Computed values

Compound & Space group & experiment & Method & Formation energy per atom [eV atom⁻¹] \\
\hline
hexagonal ZrNbSiC & P6$_3$mc, No. 186 & - & r²SCAN+SOC & -0.7 \\
rhombohedral MgCdSeTe & R3m, No. 160 & - & BEEF-vdW & -0.8 \\
monoclinic Ti$_8$MgCd$_3$ & C2/m, No. 12 & - & PBEsol & -0.1 \\
cubic HfPdAgCd & F-43m, No. 216 & - & HSE06 & -0.3 \\
beta-silicon nitride & - & formation enthalpy -828 kJ/mol (powder, 298.15 K, fluorine combustion calorimetry) & BEEF-vdW & -1.1 \\
Bi4SeTe5 & C2/m & - & HSE06 & -0.2 \\
I2SeSn3Te & Cm & - & PET-OMAD-S (machine-learned potential) & -0.5 \\
tetragonal ScTiPt$_4$Al$_2$ & P4/mmm, No. 123 & - & r²SCAN+rVV10 & -1.1 \\
MoAu2Cu & P4/mmm & - & AM05 & 0.1 \\
trigonal ScLiS$_2$ & P3m1, No. 156 & - & RPA@r²SCAN & -2.1 \\
tetragonal Rb$_2$MgGeO$_4$ & I-4, No. 82 & - & SevenNet-l3i5 (machine-learned potential) & -2.0 \\
orthorhombic Ni$_2$CuAl & Pmmm, No. 47 & Ni2CuAl (alloy, Pm-3m): formation enthalpy -155.6 kJ/mol (high-temperature direct reaction calorimetry) & LAK & -0.3 \\